[r²SCAN] HfTi2N4 (hafnium titanium nitride) (Fd-3m): computed bandgap = 0.54 eV
[r²SCAN] Hf-Zr-Os compound HfZrOs2 (Fm-3m): computed bandgap = 0.00 eV
[GW (G₀W₀@r2SCAN)] baddeleyite-type tantalum oxynitride, start: r²SCAN: computed bandgap = 3.03 eV; vs expt.: band gap 2.4 eV (powder, diffuse reflectance)
[HSE] β-Mg2P2O7 (C2/m): computed bandgap = 7.49 eV
[evGW0] SrCa5O6 (C2/m): computed bandgap = 6.65 eV
[HSE06 with spin-orbit coupling] Ga5As3Se3 (Cm): computed bandgap = 1.58 eV; vs expt.: Ga2.5As1.5Se1.5 (alloy, sphalerite, F-43m): band gap 1.6 eV (conductivity and Hall vs temperature)
[r²SCAN] Ti-V-In compound Ti2VIn (P4/mmm): computed bandgap = 0.00 eV
[HSE06+D3] AgAlSeS (I212121): computed bandgap = 2.80 eV
[HSE] Kurrol's salt (sodium metaphosphate) (P21/c): computed bandgap = 7.06 eV
[HSE06+D3] Lu2SeS2 (Immm): computed bandgap = 2.50 eV
[evGW0] SiAs4Se8 (F-43m): computed bandgap = 1.14 eV
[DD-r2SCANH with spin-orbit coupling] CaCd4O5 (P-6m2): computed bandgap = 1.81 eV
[HSE] CuScSe2 (R3m): computed bandgap = 1.32 eV
[r2SCANh] chalcopyrite zinc silicon phosphide: computed bandgap = 2.03 eV; vs expt.: band gap 2.2 eV (approximate value)
[HSE] LaMoO4 (lanthanum molybdenum oxide) (C2/c): computed bandgap = 1.43 eV
[HSE] RbLa2Ag3Te8 (rubidium lanthanum silver telluride) (P4mm): computed bandgap = 0.00 eV